Benchmark for CsBe2BO3F2 (R32)

### Lattice constant c
| source | value | notes |
|---|---|---|
| GGA-PBEsol | 21.18 Å | calculated |
| GGA-PBE | 21.88 Å | calculated |
| r²SCAN | 21.36 Å | calculated |
| expt. | 21.125 Å | single crystal |
| expt. | 21.31 Å | 293 K, diffraction |